DFT results

Q: What does PBE give for tetragonal Cs2ClBr [P4mm, tetragonal] (biaxial ε∥ = -1.5%, (001) plane)?
A: The (001) out-of-plane strain is 0.598 %.

Q: What does r2SCAN give for tetragonal LaHgAl3 [I4mm, tetragonal]?
A: The E_form is -0.45 eV/atom.

Q: What does PET-OMat-S (machine-learned potential) give for tetragonal MnCoPd3Ni3 [P4mm, tetragonal]?
A: The V/N is 12.9 Å^3/atom.

Q: What does SevenNet-l3i5 (machine-learned potential) give for rhombohedral Nd2AlGaO6 [R-3, rhombohedral] (biaxial ε∥ = +1.5%, (0001) plane)?
A: The V/N is 11.6 Å^3/atom.

Q: What does PBE give for orthorhombic RhGe [Pnma, orthorhombic]?
A: The E_form is -0.54 eV/atom.
In the lab, it shows a formation enthalpy of -110 kJ/mol, or -0.59 eV per atom (by direct synthesis calorimetry).

Task: estimate the PBEsol result for AlScTa2O8 [P2] (+3% uniaxial strain along [001]).
Answer: V/N 11.0 Å^3/atom

Task: estimate the PBEsol result for orthorhombic InGaAlAs3 [Pmm2, orthorhombic] (-0.75% axial strain in the [001] direction).
Answer: lattice parameter a 4.120 Å, unit-cell parameter b 12.38 Å, length of lattice vector c 5.766 Å, crystal density 4.928 g cm⁻³, average distance from each atom to its closest neighbor 2.486 Å and smallest first-neighbour distance of arsenic 2.450 Å

Task: estimate the LDA result for hexagonal WMo2ReSe8 [P-6m2, hexagonal] (biaxial ε∥ = +2%, (0001) plane).
Answer: max. atomic spin moment ms 0.362 μB

Q: What does PBE+D3(BJ) give for hexagonal WMoS2Se2 [P-6m2, hexagonal]?
A: The lowest zone-centre optic mode frequency (negative when imaginary) is 32.84 1/cm.

Q: What does vdW-DF-C09 give for WTiO4 [P-6m2]?
A: The E_form is -2.48 eV/atom.

Task: estimate the PBEsol result for rhombohedral ScInAl2O6 [R3, rhombohedral] (+2% equibiaxial strain in (11-20), other strain components zero).
Answer: average distance from each atom to its closest neighbor 1.941 Å, smallest first-neighbour distance of scandium 2.071 Å and longest Sc bond length in the first coordination shell 2.203 Å

Q: What does r2SCAN give for tetragonal WSe3 [P-421m, tetragonal] (remark: doubtful: it includes the strain energy of another functional's geometry)?
A: The E_form is -0.07 eV/atom.